Computed values

## Ti5Te4 in I4/m
r2SCAN results
remark: doubtful: it relaxed to a cell whose proportions differ from the given one's by over 8%
volume: 26.7 Å³/atom
observed: volume = 21.65 Å³/atom (diffraction)

## PtTi4Al5 in P4/m, -1.2% uniaxial strain parallel to [001]
SevenNet-l3i5 (machine-learned potential) results
remark: doubtful: it relaxed to a cell whose proportions differ from the given one's by over 8%
strain energy: 0.840 meV/atom
tension-positive uniaxial stress: -1.425 GPa